Q: What does PBE+D3(BJ) give for Mo2Se3Te (P3m1, No. 156) (+1.5% uniaxial deformation along [0001])?
A: The volume is 21 Å³ per atom.

Q: What does GGA-PBEsol give for GaN2Y (R-3m, No. 166)?
A: The hole mass (harmonic mean over directions) is 0.674 m_e.

Q: What does GGA-PBEsol give for CsCl-type RuSi (Pm-3m, No. 221) (shear strain of +3.6% between the [001] and [110] directions)?
A: The mean distance to the nearest neighbour is 2.478 Å, the shortest distance from Si to its first shell of neighbours is 2.478 Å and the longest distance from Si to its first shell of neighbours is 2.563 Å.

Q: What does GGA-PBEsol give for Al2GaIn5N8 (Cm, No. 8)?
A: The hole mass (harmonic mean over directions) is 0.266 m_e.

Q: What does PET-OMat-S (machine-learned potential) give for AsBGaSb (R3m, No. 160)?
A: The elastic constant C44 is 41.99 GPa, the Poisson's ratio (Hill average) is 0.233, the Vickers hardness (empirical estimate) is 7.261 GPa, the longitudinal speed of sound in a polycrystal is 5.025 km/s, the transverse speed of sound in a polycrystal is 2.965 km/s and the elastic Debye temperature is 354.3 K.

Task: estimate the SevenNet-l3i5 (machine-learned potential) result for As2CdSrZn (P3m1, No. 156) ((0001)-plane biaxial strain: +3%, cell clamped out of plane) (remark: without LO-TO splitting).
Answer: highest zone-center phonon frequency 154 cm⁻¹

Q: What does PET-OMAD-S (machine-learned potential) give for MoTi (Cmmm, No. 65)?
A: The lowest optical phonon at the zone centre (negative if imaginary) is 175.2 cm⁻¹.

Task: estimate the PW91 result for an isolated sheet of Re2S3Se.
Answer: density of states within about 0.2 eV of the Fermi level 0.252 states/eV per atom

Q: What does LDA give for Fe2PdPt (Cmmm, No. 65) (under 6 GPa pressure)?
A: The net magnetic moment is 1.6 μB per atom.

Task: estimate the GGA-PBEsol result for Be2Zn3S3Se2 (R3m).
Answer: volume 18 Å³ per atom

Task: estimate the r²SCAN result for wurtzite GaP (shear strain of +5.4% between the [0001] and [11-20] directions) (remark: without LO-TO splitting).
Answer: highest zone-center phonon frequency 374 cm⁻¹
Experimentally, unstrained GaP (zincblende, F-43m) has a highest zone-centre phonon of 365 cm⁻¹ (quoted experimental phonon frequency).

Q: What does GGA-PBEsol give for InGaP2 (P-4m2)?
A: The volume is 23 Å³ per atom.

Q: What does GGA-PBE give for CoNiSi4 (P4/nmm, No. 129) (shear strain of +3.6% between the [001] and [100] directions)?
A: The density of states within about 0.4 eV of the Fermi level is 0.226 states/eV per atom, the energy relative to the unstrained cell is 5.419 meV/atom and the shear stress is 3.442 GPa.

Task: estimate the MACE-MPA-0 (machine-learned potential) result for Al4As2PSb (R3m, No. 160).
Answer: bulk modulus 76 GPa

Task: estimate the HSE06@PBE result for 2H-AuAlO2 (P63/mmc).
Answer: theoretical smallest direct gap 2.451 eV

Task: estimate the GGA-PBEsol result for PtRu2 (R32, No. 155).
Answer: volume 14 Å³ per atom

Q: What does GGA-PBE give for O3PbRu (Pm-3m, No. 221) (fixed BaRuO3 cell) (remark: doubtful)?
A: The net magnetic moment is 0.3 μB per atom.

Task: estimate the LAK result for Li2O6SnW (P4/m, No. 83) (under 10 GPa pressure) (remark: doubtful).
Answer: hole mass (harmonic mean over directions) 2.551 m_e

Task: estimate the MACE-MPA-0 (machine-learned potential) result for Bi2O9Pb4 (P-3m1, No. 164) (remark: without LO-TO splitting).
Answer: highest zone-center phonon frequency 584 cm⁻¹

Q: What does LDA give for Al2AsSb (R3m) (+2.4% biaxial strain in the (10-10) plane)?
A: The volume is 26 Å³ per atom.

Q: What does MS2 give for K2GaBO4 (F-43m)?
A: The volume is 13 Å³ per atom.

Q: What does GGA-PBEsol give for CuIr (P4/mmm, No. 123)?
A: The density of states within about 0.2 eV of the Fermi level is 1.494 states/eV per atom, the mean Fermi velocity is 3.425 10⁵ m/s, the shear modulus (Hill average) is 82.11 GPa, the Young's modulus (Hill average) is 222.9 GPa, the elastic constant C11 is 405.1 GPa and the elastic constant C12 is 205.2 GPa.

Task: estimate the GGA-PBEsol result for an isolated sheet of B2NP (isotropic in-plane strain of +1.5%).
Answer: theoretical smallest direct gap 1.849 eV

Task: estimate the GGA-PBEsol result for AlGaIn2N4 (R3m, No. 160).
Answer: volume 13 Å³ per atom

Q: What does GGA-PBEsol give for WC-type NTa (biaxially strained by +0.5% in the (0001) plane) (remark: without LO-TO splitting)?
A: The highest zone-center phonon frequency is 549 cm⁻¹.

Q: What does PET-OMat-S (machine-learned potential) give for Co4PdPt3 (Pmmm, No. 47) (under 8 GPa pressure)?
A: The volume is 13 Å³ per atom.

Q: What does LDA give for Cd2Pb2SnTe5 (R3m, No. 160)?
A: The formation energy is -0.3 eV per atom.

Task: estimate the PBE0 result for sulvanite-type Cu3NbS4.
Answer: theoretical smallest direct gap 3.874 eV

Q: What does GGA-PBEsol give for Pb2S3SeZn2 (P3m1, No. 156)?
A: The formation energy is -0.5 eV per atom.

Task: estimate the SevenNet-l3i5 (machine-learned potential) result for Cu2O3Sr (Cmmm, No. 65) (biaxially strained by -1% in the (001) plane).
Answer: energy relative to the unstrained cell 3.094 meV/atom and mean in-plane stress, positive in tension -3.693 GPa

Q: What does MACE-MPA-0 (machine-learned potential) give for CsMn2B2 (I4/mmm)?
A: The elastic constant C44 is 11.98 GPa, the Poisson's ratio (Hill average) is 0.230, the longitudinal speed of sound in a polycrystal is 4.023 km/s, the transverse speed of sound in a polycrystal is 2.383 km/s and the elastic Debye temperature is 293.6 K.

Q: What does GGA-PBEsol give for MgZn2-type Fe2Sc (biaxially strained by +2% in the (0001) plane)?
A: The volume is 14 Å³ per atom.
As measured, unstrained Fe2Sc (Fd-3m) has a volume of 14.53 Å³/atom (diffraction).